Cu2GaO8Sc3 (R-3m, No. 166), ε_biax = +3% in the (11-20) plane by DFT-HSE06 → largest local spin magnetic moment μ_spin 0.797 μ_B
potassium metavanadate (KVO3) (Pbcm, No. 57) by DFT-r2SCAN → largest local spin magnetic moment μ_spin 0.000 μ_B
GdYSb2 (R-3m) by DFT-PBEsol → largest local spin magnetic moment μ_spin 6.949 μ_B
CdMnSe2 (Cm, No. 8) by revTPSS → largest local spin magnetic moment μ_spin 4.187 μ_B
LuTiSi2O7 (C2/c) by DFT-HSE06 → largest local spin magnetic moment μ_spin 0.923 μ_B
Mn3O8SbZn2 (P63mc, No. 186) by DFT-r2SCAN → largest local spin magnetic moment μ_spin 4.270 μ_B
O4TiV (Cmmm, No. 65), ε_[010] = -3%, uniaxial by LDA+U → largest local spin magnetic moment μ_spin 1.017 μ_B
MnBi2Se2Te2 (R3m), -2% biaxial strain in the (0001) plane by rev-vdW-DF2 → largest local spin magnetic moment μ_spin 4.174 μ_B, elastic strain energy 5.743 meV/atom, average of the two in-plane principal stresses (tension taken as positive) -1.591 GPa
CdF8Fe2 (I422, No. 97) by DFT-r2SCAN → largest local spin magnetic moment μ_spin 4.270 μ_B
Hf2TiVO8 (Cm) by DFT-r2SCAN → largest local spin magnetic moment μ_spin 1.012 μ_B
Sr2GeMnO6 (P-3m1) by r2SCAN+rVV10 (remark: not the ground state) → largest local spin magnetic moment μ_spin 2.490 μ_B
cadmium ferrite (CdFe2O4) (I41/amd, No. 141), ε_biax = +1% in the (001) plane by DFT-PBEsol → largest local spin magnetic moment μ_spin 3.688 μ_B, elastic strain energy 0.703 meV/atom, average of the two in-plane principal stresses (tension taken as positive) 1.126 GPa
CoNa4O5Sb (Cmcm, No. 63) by DFT-r2SCAN → largest local spin magnetic moment μ_spin 2.700 μ_B
Fe2GeTi3 (Fd-3m, No. 227) by DFT-PBE → largest local spin magnetic moment μ_spin 0.000 μ_B
BiMn2ScO6 (R3) by DFT-r2SCAN → largest local spin magnetic moment μ_spin 4.102 μ_B
FeNb2O9Sr3 (P-3m1, No. 164) by PBE+U → largest local spin magnetic moment μ_spin 4.130 μ_B
CrGeNa2O5 (P21212, No. 18) by PBE+U → largest local spin magnetic moment μ_spin 2.110 μ_B
LaMn3O7Sr (P21, No. 4) by DFT-r2SCAN → largest local spin magnetic moment μ_spin 3.670 μ_B
O3-type sodium chromium disulfide, ε_biax = -1% in the (0001) plane by B3LYP → largest local spin magnetic moment μ_spin 3.022 μ_B; vs experiment: unstrained NaCrS2 (O3-type layered, rhombohedral, R-3m): ordered moment 3 μB (for Cr, quoted experimental value)
Br3CsV (P63/mmc, No. 194), ferromagnetic by PW91 → largest local spin magnetic moment μ_spin 1.976 μ_B; vs experiment: Br3CsV (CsNiCl3 type, P63/mmc): ordered moment 1.87 μB (for V, neutron diffraction)
CoCs2F6Li (P-3m1, No. 164) by PBE+U → largest local spin magnetic moment μ_spin 3.230 μ_B
La2NiO4 (Fmmm) by DFT-r2SCAN → largest local spin magnetic moment μ_spin 1.505 μ_B; vs experiment: La2NiO4 (phase not stated): ordered moment 1.68 μB (for Ni, neutron diffraction)
Pb4MnS2Te3 (C2/m), +1% biaxial strain in the (001) plane by DFT-PBEsol → largest local spin magnetic moment μ_spin 4.205 μ_B, elastic strain energy 1.352 meV/atom, average of the two in-plane principal stresses (tension taken as positive) 0.832 GPa
CoF4Fe (Cmmm, No. 65) by LAK → largest local spin magnetic moment μ_spin 3.733 μ_B
CoO6TeV (P42nm, No. 102) by DFT-r2SCAN → largest local spin magnetic moment μ_spin 2.660 μ_B
AlCrO4Sr (C2, No. 5) by PBE+U → largest local spin magnetic moment μ_spin 2.900 μ_B
Ba3Mn2MoO9 (P63/mmc, No. 194) by DFT-r2SCAN → largest local spin magnetic moment μ_spin 3.800 μ_B
Nb3Co8NiGa4 (Pm-3m) by DFT-PBE → largest local spin magnetic moment μ_spin 0.940 μ_B
MnTe (I-4m2), at 6 GPa by RPBE → largest local spin magnetic moment μ_spin 3.795 μ_B; vs experiment: MnTe (NiAs type, P63/mmc) at ambient pressure: ordered moment 5 μB (for Mn)
cerium hexaboride (CeB6) (Pm-3m, No. 221) by DFT-PBEsol → largest local spin magnetic moment μ_spin 0.634 μ_B; vs experiment: ordered moment 0.7 μB (CaB6 type, for Ce, 1.3 K)
Na2CrNiO4 (Imma) by PBE+U → largest local spin magnetic moment μ_spin 2.330 μ_B
CoGe4ScZr (Cmcm, No. 63) by DFT-PBE → largest local spin magnetic moment μ_spin 0.000 μ_B